Simulation summary

When AlPS$_4$ (P$\bar{4}$2c, No. 112) is calculated with r²SCANh, the calculated widest gap near the Fermi level is 3.468 eV and the calculated gap between filled and empty levels is 3.468 eV. When the (110) surface of AlN (F-43m) (4.6 Å film) is calculated with LDA, the electron affinity is 3.7 eV. Experiment gives AlN (wurtzite, P63mc) an electron affinity of 1.9 eV (298 K). When ordered PtGe$_{0.5}$Si$_{0.5}$ (P2$_1$/m, No. 11) is calculated with PBEsol, the shortest distance between two atoms is 2.404 Å. When a (11$\bar{2}$0) slab of ordered Ga$_{0.5}$Al$_{0.5}$P (P3m1, No. 156) (9.6 Å thin film) is calculated with rSCAN (remark: doubtful: it includes the strain energy of another functional's geometry), the surface energy is 0.9 J/m². We ran r2SCAN on a (001) slab of Ni$_2$Pt (Immm, No. 71) (15.5 Å thin film) and found that its density of states within about 0.2 eV of the Fermi level is 1.135 states/eV per atom, its spin polarisation near the Fermi level is -74.44 % and its largest spin moment on one atom is 1.066 μB. We ran r2SCAN on Ga$_{Sn}$ in SnRh$_2$ (Pnma, No. 62) (site fraction 1/8) (remark: doubtful: it includes the strain energy of another functional's geometry) and found that its substitution energy is -0.2 eV. We ran PBE+D3(BJ) on a (010) slab of Sr2PbO4-type SnCd$_2$O$_4$ (5.0 Å thin film) (remark: doubtful: it includes the strain energy of another functional's geometry) and found that its surface energy is 1.1 J/m². We ran PBEsol on ZrHfSnBaO$_6$ (Fmm2, No. 42) and found that its energy of mixing from BaSnZr2O6 and BaSnHf2O6 in the Pmm2 structure is 0.389 meV/atom. When TaYO$_4$ (P2$_1$, No. 4) is calculated with PBEsol, the lowest optical phonon at the zone centre (negative if imaginary) is 123.8 cm⁻¹ and the mean electronic relative permittivity is 5.315. We ran WC on neutral V$_{Te}$ in rock-salt GeTe (Ge-rich environment, 32 atoms per supercell) and found that its formation energy is 2.2 eV. We ran PBEsol on a (110) slab of zinc-blende BiIn (4.7 Å thin film) and found that its surface energy is 0.3 J/m². When a (100) slab of ordered Ge$_{0.5}$Si$_{0.5}$O$_2$ (Pmn2$_1$, No. 31) (5.6 Å thin film) is calculated with HSE06@PBE, the calculated band gap is 4.7 eV. We ran HSEsol on La$_{Hf}$ (site 2 of 2) in ordered Hf$_{0.75}$Zr$_{0.25}$O$_2$ (Amm2, No. 38) (site fraction 1/6) and found that its calculated widest gap near the Fermi level is 4.270 eV, its calculated gap between filled and empty levels is 1.155 eV, its net spin moment of the cell is 1 μB and its largest spin moment on one atom is 0.520 μB. When epsilon-Ti$_2$N is calculated with revPBE, the volume is 13 Å³ per atom. Experiment gives it a volume of 12.37 Å³/atom (diffraction). We ran PBEsol on the (010) surface of ZrTiNbN3 (Imm2) (8.8 Å film) and found that its density of states within about 0.2 eV of the Fermi level is 0.484 states/eV per atom. We ran PET-MAD-S 1.6 (machine-learned potential) on neutral V$_{Rh}$ in pyrite-type RhTe$_2$ (Te-rich environment, 24 atoms per supercell) and found that its formation energy is -0.5 eV. When a (111) slab of L12 AuCu$_3$ (Pm$\bar{3}$m, No. 221) (11.0 Å thin film) is calculated with EAM (force field), the surface energy is 1.3 J/m². We ran r²SCAN+SOC on Ce$_{Mg}$ in β-Pd$_3$Mg (Pm$\bar{3}$m, No. 221) (25% Ce doping) and found that its density of states within about 0.4 eV of the Fermi level is 0.664 states/eV per atom. When PtSnSe$_4$ (P$\bar{3}$m1, No. 164) is calculated with r²SCAN+D3(BJ), the density of states within about 0.4 eV of the Fermi level is 0.093 states/eV per atom. We ran PBEsol on NiCu2Al (F-43m) and found that its bulk modulus is 169 GPa. We ran LDA on the (001) surface of thenardite (Na2SO4) (Fddd) (12.5 Å film) and found that its ionization potential is 7.1 eV. When a (110) slab of CdSiBi$_2$ (I$\bar{4}$2d, No. 122) (11.5 Å thin film) is calculated with PBE, the ionization potential is 4.1 eV. When a (100) slab of BiFeI (Pmn2$_1$, No. 31) (3.7 Å thin film) is calculated with PBEsol, the mean distance to the nearest neighbour is 2.500 Å, the distance between the film's outermost nuclei is 2.657 Å and the shortest distance between two atoms is 2.488 Å. When a two-dimensional structure of MoW$_2$S$_3$Se$_3$ (Cm, No. 8) (number of layers: 1) is calculated with PET-OMat-S+D3(BJ) (machine-learned potential), the cleavage energy is 0.5 J/m². When a (110) slab of AlSb (F$\bar{4}$3m, No. 216) (4.4 Å thin film) is calculated with HSE06@PBE, the calculated band gap is 2.0 eV. Measurements on bulk AlSb (sphalerite, F-43m) find a band gap of 1.6 eV (298 K). We ran WC on Cd$_{In}$ in In$_3$SrLiP$_4$ (P$\bar{4}$3m, No. 215) (16.7% Cd doping) (remark: doubtful: a missing or small moment may come from starting with too little spin, or none) and found that its net spin moment of the cell is 0.000 μB and its largest spin moment on one atom is 0.000 μB. We ran PET-OMat-S (machine-learned potential) on Sb$_{Ge}$ in Pt$_3$GeSi (Cmcm, No. 63) (site fraction 1/6) and found that its substitution energy is 0.6 eV. We ran PBE on a (010) slab of MoWTa (Fmm2, No. 42) (9.2 Å thin film) and found that its surface energy is 2.8 J/m². When a (110) slab of theta-Al$_2$O$_3$ (5.7 Å thin film) is calculated with PET-MAD-S 1.6 (machine-learned potential), the surface energy is 1.7 J/m². Measurements on Al2O3 (phase not stated) find a mean surface energy of 0.905 J/m² (polycrystal). We ran PBE on delafossite CoPtO$_2$ and found that its lattice constant a is 2.853 Å, its lattice constant c is 17.91 Å, its density is 11.29 g/cm³, its mean distance to the nearest neighbour is 1.938 Å and its shortest distance between two atoms is 1.914 Å. Experimentally, CoPtO2 (R-3m) has a = 2.82, c = 17.8 Å (delafossite). We ran WC+U on NiMnNa$_4$Cl$_8$ (P2/m, No. 10) and found that its largest spin moment on one atom is 4.658 μB. When the (100) surface of Ge2Si5C (I-4) (5.3 Å film) is calculated with PBEsol, the ionization potential is 4.9 eV.